Computed values

Within HSE06@PBE, SiSn (space group P-6m2) is found to have a calculated smallest direct gap of 0.756 eV.

Ti4MgZnS8 (space group F-43m) (on the lattice of Sc4MgZnS8) was studied in PBEsol (remark: doubtful), where its largest spin moment on one atom equals 0.581 μB.

Pb2Sn2TeSSe2 (space group P4/mmm) (+1.5% biaxial strain in the (100) plane) was studied in PET-OMat-S (machine-learned potential), where its energy relative to the unstrained cell equals 2.999 meV/atom and its mean in-plane stress, positive in tension equals 1.005 GPa.

Within r2SCAN+D3(BJ), CsAuF2 (space group R-3m) (remark: doubtful: it includes the strain energy of another functional's geometry) is found to have an energy of formation of -1.53 eV/atom.

Within rev-vdW-DF2, Sc2Ge2Te5 (space group P-3m1) (+4.5% biaxial strain in the (0001) plane, other dimensions held) is found to have a calculated smallest direct gap of 0.778 eV.

Within HSEsol, ScBa2Ni3O7 (space group Pmmm) (at 8 GPa) is found to have a net moment of 0.24 μB/atom.

Within PBE+U, Mn2SbNbO7 (space group Ima2) is found to have a largest spin moment on one atom of 4.610 μB.

Within PBE+D3(BJ), beta-indium(II) selenide is found to have a density of 5.448 g/cm³, a mean distance to the nearest neighbour of 2.661 Å, a lattice constant a of 4.033 Å, a lattice constant c of 16.77 Å and a shortest distance from In to another atom of 2.661 Å. As measured, it has a density of 5.55 g/cm³ (hexagonal) and a = 4, c = 16.62 Å (powder, X-ray diffraction).